DFT results

PBEsol predicts that Sr4Se3O (Pm-3m) has a K0 of 50 GPa.
PET-OMat-S (machine-learned potential) gives GaBP2 (P-4m2) a K0 of 110 GPa.
PBEsol gives In2GaPAs2 (I-4m2) a K0 of 63 GPa.
PET-MAD-S 1.6 (machine-learned potential) gives Ti4CN2 (I4/mmm) a K0 of 203 GPa.
PET-OMAD-S (machine-learned potential) gives MoB2 (P63/mmc) a K0 of 272 GPa. In experiments on MoB2 (R-3m), the bulk modulus is 296 GPa (powder, synchrotron XRD in diamond anvil cell).
SevenNet-l3i5 (machine-learned potential) gives HfPtSi (F-43m) a K0 of 148 GPa.
LDA predicts that hydrophilite (CaCl2) has a K0 of 33 GPa.
PBEsol predicts that rhombohedral Al4C3 (R-3m) has a K0 of 165 GPa. When Al4C3 (R-3m) is measured, the bulk modulus is 233 GPa.
PBEsol predicts that InAlP2 (P3m1) (+0.8% biaxial strain in the (0001) plane) has a K0 of 72 GPa.
PBEsol predicts that bcc K (external pressure of 4 GPa) has a K0 of 16 GPa. Experimentally, K (Im-3m) at ambient pressure has a bulk modulus of 3.12 GPa (298 K).
PBEsol gives Ta2WN3 (P-6m2) a K0 of 376 GPa.
PBEsol predicts that MgZn2O3 (I-4m2) (+4.5% uniaxial strain along [001]) has a K0 of 133 GPa.